Simulation summary

When tetragonal CuLi5 (space group P4/mmm, #123) is calculated with PET-OMAD-S (machine-learned potential), the volume is 17 Å³/atom.

When Al3As2Sb (space group I-4m2) (at 4 GPa) is calculated with HSE06 hybrid DFT, the volume is 24 Å³/atom.

In the lab, ScOBr (Pmmn) shows a volume of 20.36 Å³/atom (293 K, diffraction). When orthorhombic ScOBr (space group Pmmn, #59) is calculated with rVV10, the volume is 20 Å³/atom.

We ran r2SCAN meta-GGA on CdZn5O6 (space group Pmm2) and found that its volume is 12 Å³/atom.

We ran DFT (PBEsol) on orthorhombic Si5C (space group Imm2, #44) and found that its volume is 16 Å³/atom.

We ran MACE-MPA-0 (machine-learned potential) on orthorhombic Sn2Cs2Cl5I (space group Amm2, #38) and found that its volume is 39 Å³/atom.

We ran PET-OMat-S (machine-learned potential) on hexagonal Zr3N (space group P6322, #182) and found that its volume is 18 Å³/atom.

When cubic Co2LiSi (space group Fm-3m, #225) is calculated with HISS, the volume is 10 Å³/atom.

When tetragonal CdMgS2 (space group I41/amd, #141) is calculated with DFT (PBEsol), the volume is 19 Å³/atom.

We ran r2SCAN meta-GGA on monoclinic Ga2AgCuO4 (space group P2/m, #10) and found that its volume is 11 Å³/atom.

Experiment gives Fe (Fm-3m) at ambient pressure a volume of 11.58 Å³/atom (diffraction). We ran MEAM (force field) on cubic Fe (space group Fm-3m, #225) (at 2.5 GPa) and found that its volume is 12 Å³/atom.

Experimentally, Se (R-3) at ambient pressure has a volume of 27.51 Å³/atom (diffraction). When cyclohexaselenium (Se) (at 6 GPa) is calculated with r²SCAN+D3(BJ), the volume is 22 Å³/atom.

We ran r2SCAN meta-GGA on cubic AlCuCo2 (space group Fm-3m, #225) and found that its volume is 11 Å³/atom.

We ran PET-OMAD-S (machine-learned potential) on hexagonal Ga2Sb (space group P63/mmc, #194) and found that its volume is 21 Å³/atom.

When trigonal Al3NiPtRh (space group P3m1, #156) is calculated with BEEF-vdW, the volume is 14 Å³/atom.

When In4TeSe2S (space group Cm) (-4.5% biaxial strain in the (100) plane) is calculated with HSE06+D3(BJ), the volume is 27 Å³/atom.

When monoclinic HgLi2SiS3Se (space group Cm, #8) is calculated with HSE06 hybrid DFT, the volume is 21 Å³/atom.

We ran DFT (PBEsol) on cubic Au4PdYb (space group F-43m, #216) and found that its volume is 19 Å³/atom.

We ran DFT (PBEsol) on tetragonal LuBaF5 (space group P4/mmm, #123) and found that its volume is 14 Å³/atom.

When orthorhombic Ca4SeTe3 (space group Cmmm, #65) (+3% uniaxial strain along [010]) is calculated with r2SCAN meta-GGA, the volume is 32 Å³/atom.

When rhombohedral SnNa2GeBr6 (space group R3, #146) is calculated with HSE06 hybrid DFT (remark: doubtful: the cell's symmetry or starting geometry may have kept it from a lower structure), the volume is 32 Å³/atom.

When tetragonal F (space group I4/m, #87) (at 2 GPa) is calculated with rVV10, the volume is 13 Å³/atom.

When MgTe (P63mc) is measured, the volume is 33.00 Å³/atom (diffraction). We ran LAK on MgTe (space group F-43m) and found that its volume is 35 Å³/atom.

When rhombohedral Al3Ga2P2N3 (space group R3m, #160) is calculated with DFT (PBEsol), the volume is 14 Å³/atom.

Experimentally, Mg2Si (Fm-3m) has a volume of 21.22 Å³/atom (diffraction). When Mg2Si (space group Fm-3m) is calculated with DFT (PBEsol), the volume is 21 Å³/atom.

When trigonal Al4N3P (space group P3m1, #156) (at 9 GPa) is calculated with OFR2, the volume is 12 Å³/atom.

We ran MACE-MPA-0 (machine-learned potential) on monoclinic NiRh2CoLa2 (space group C2/m, #12) (+1.6% uniaxial strain along [010]) and found that its volume is 18 Å³/atom.

When MgIr2Ga (space group P4/mmm) (-0.75% biaxial strain in the (100) plane) is calculated with r2SCAN meta-GGA, the volume is 14 Å³/atom.

We ran DFT (PBEsol) on orthorhombic Al4PAs3 (space group Pmm2, #25) and found that its volume is 22 Å³/atom.

We ran PET-OMAD-S (machine-learned potential) on MgHf3N4 (space group Pm-3m) and found that its volume is 11 Å³/atom.

We ran DFT (PBEsol) on monoclinic InAlSiS (space group Cc, #9) and found that its volume is 24 Å³/atom.

We ran OFR2 on In3AlBi4 (space group R3m) and found that its volume is 36 Å³/atom.